DFT results

Compound  Space group  System  Functional  Remark  Result  expt.
tetragonal Ta₃NbC₄  I4/mmm, No. 139  uniaxial [100] strain of -0.75%  GGA-PBEsol  -  c lattice constant 8.906 angstrom; density ρ 13.02 g/cm³; average nearest-neighbor distance 2.203 angstrom; shortest bond length from Nb to its first coordination sphere 2.203 angstrom; maximum distance from Nb to its first-shell neighbors 2.238 angstrom; mean transverse strain ε_trans 0.094 %  -
Co2NiSi6  P-3m1  at 2 GPa  GGA-PBEsol  -  V/N 12 A^3/atom  -
tetragonal LaAgPbSb  P4/nmm, No. 129  +4.5% biaxial strain parallel to (110), zero out-of-plane strain  PET-OMAD-S (machine-learned potential)  -  strain energy 37.57 meV/atom; average of the two in-plane principal stresses (tension taken as positive) 4.596 GPa  -
rock-salt indium nitride  -  -  GGA-PBE  without LO-TO splitting  highest-frequency Γ mode without LO–TO splitting 251 cm-1  InN (F-43m): highest zone-centre phonon = 457 cm⁻¹ (film, Raman scattering)
wurtzite silicon carbide  -  (101̄0) biaxial strain, ε = -1.2%  AM05  -  harmonic mean of the directional hole effective masses 0.787 m_0; strain energy 5.224 meV/atom; average of the two in-plane principal stresses (tension taken as positive) -6.804 GPa  unstrained SiC (6H, P63mc): hole mass = 1 m_e
fcc titanium  -  -  GGA-PBE  -  elastic stiffness constant C44 58.07 GPa  -
wurtzite GaN  P63mc  -1.5% biaxial strain in the (0001) plane  GGA-PBE  -  harmonic mean of the directional hole effective masses 0.430 m_0; strain energy 6.882 meV/atom; average of the two in-plane principal stresses (tension taken as positive) -6.373 GPa  unstrained GaN (wurtzite, P63mc): hole mass = 0.8 m_e (approximate)
γ-CuI  F-43m  -  GFN1-xTB (tight binding)  -  electron band mass 0.16 m_0  electron mass = 0.3 m_e (from emission band temperature shift, exciton-electron collision emission)
hexagonal Gd₃Ni₈Al  P6₃/mmc, No. 194  -  PBE+U  -  formation enthalpy -0.4 eV/atom  -
cubic perovskite lead metastannate  Pm3̄m, No. 221  -  optB88-vdW  doubtful  harmonic mean of the directional hole effective masses 1.587 m_0  -
cubic cesium hexachlororhenate (Cs₂ReCl₆)  Fm3̄m, No. 225  -  PBE0@PBE  -  calculated bandgap 3.5 eV  -
trigonal In₄B₂P₃Sb₃  P3m1, No. 156  -  GGA-PBEsol  -  density ρ 5.370 g/cm³; average nearest-neighbor distance 2.390 angstrom; a 4.056 angstrom; c lattice constant 20.38 angstrom; average nearest-neighbor distance at the 4-coordinate B site 2.359 angstrom  -